Crystal, Space group, Case, Functional, Remark, Result, measured
NbWS₄, Cm, "sheet, 1-layer-thick film", SevenNet-0 (machine-learned potential), doubtful: it includes the strain energy of another functional's geometry, energy of formation -0.94 eV per atom, -
FeCoNi₂, P4mm, -, PET-OMat-S (machine-learned potential), -, volume 11.0 Å³ per atom, -
RuNiSi, P-62m, -, PET-OMat-S (machine-learned potential), without LO-TO splitting, top optical phonon 411 cm⁻¹, -
TiVO4, I-4m2, -, PBE, -, lattice constant a 3.767 Å; lattice constant c 9.564 Å; density 3.984 g/cm³; mean distance to the nearest neighbour 1.927 Å; mean distance from V to its 6 nearest neighbours 1.930 Å, -
GeSiO₄ (0 0 1), P2₁, 14.1 Å thick, vdW-DF-C09, -, electron affinity 5.05 eV, -
HfTa₃C₄, Pm-3m, "P_C (next to 2 Hf and 4 Ta), 1 out of 16", PBEsol, -, density of states within about 0.4 eV of the Fermi level 0.313 states/eV per atom, -
InGaSSe, -, sheet, LAK, doubtful, ionization potential 6.19 eV, -
InAl₅N₆, R3, "neutral Va_Al (site 2 of 3), 24-atom simulation cell, with respect to the elemental phases", PET-OMat-S (machine-learned potential), -, defect formation energy 9.27 eV, -
Ga2AlInO6, R3, -, PBEsol, -, energy of formation -2.12 eV per atom, -
In₃PAs₂ (11-20), P3m1, 4.3 Å thick, HSEsol, -, calculated smallest direct gap 2.332 eV, "bulk In3PAs2 (alloy, F-43m): band gap = 0.7 eV (0 K, transmission edge and photoluminescence)"
silicon carbide, P6₃mc, "(0001) biaxial strain, ε∥ = +4.5%", PBE, -, calculated widest gap near the Fermi level 1.824 eV; calculated gap between filled and empty levels 1.824 eV, "unstrained SiC (4H, P63mc): band gap = 3.27 eV"
zinc oxide, F-43m, "In_Zn, 1 out of 16", PBEsol, -, calculated widest gap near the Fermi level 0.348 eV; calculated gap between filled and empty levels 0.000 eV, "undoped ZnO (zinc blende, F-43m): band gap = 3.27 eV"
rock-salt calcium telluride (0 0 1), Fm-3m, 9.4 Å thick, r2SCAN, -, electron affinity 2.70 eV, CaTe (Fm-3m): electron affinity = 3.53 eV (temperature dependence of conductivity and thermionic emission)
TaVC₂, R-3m, "Ti_Ta, 1 out of 7", PBEsol, -, lattice constant a 3.037 Å; lattice constant c 14.74 Å; mean distance from the doped site to its 6 nearest neighbours 2.158 Å; change in volume per atom -0.824 %, -
Ge₃Si₃N₈, P-6, "neutral Va_Si, 28-atom simulation cell, with respect to the elemental phases", rSCAN, doubtful: it includes the strain energy of another functional's geometry, defect formation energy 11.98 eV, -
Ti2BC, P21/m, -, r2SCAN+rVV10, -, density of states within about 0.2 eV of the Fermi level 0.393 states/eV per atom, -
tetragonal platinum(II) sulfide (1 0 1), -, 9.2 Å thick, RPBE, -, ionization potential 5.35 eV, -
Ga₂CO, P3m1, "neutral Va_O, calculated in a cell of 36 atoms", PBE, -, mean outward shift of the defect site's first shell of neighbours -0.088 Å; largest shift of a host atom 0.121 Å, -
Zr₃CN, R3c, "P_N, 1 out of 6", PBEsol, -, density of states within about 0.4 eV of the Fermi level 0.603 states/eV per atom, -
Rb₄MoS₄, P-43m, "neutral S_Mo, calculated in a cell of 36 atoms", HSE06, -, calculated gap between filled and empty levels 0.967 eV; net spin moment of the cell 4 μB; largest spin moment on one atom 0.852 μB, -
CaBe₂As₂ (11-20), P-3m1, 5.8 Å thick, HSE06@PBE, -, calculated band gap 1.44 eV, -
Au2SO4, Fddd, "sheet, 2 layers", HSE06, -, calculated band gap 2.71 eV, -
wurtzite magnesium telluride, -, -, HSE06@PBE, -, calculated smallest direct gap 3.280 eV, "band gap = 3.49 eV (β, wurtzite, direct)"
Pt₂S₂SeTe, Pm, "I_Se, 1 out of 4", PBE+D3(BJ), -, density of states within about 0.4 eV of the Fermi level 0.319 states/eV per atom, -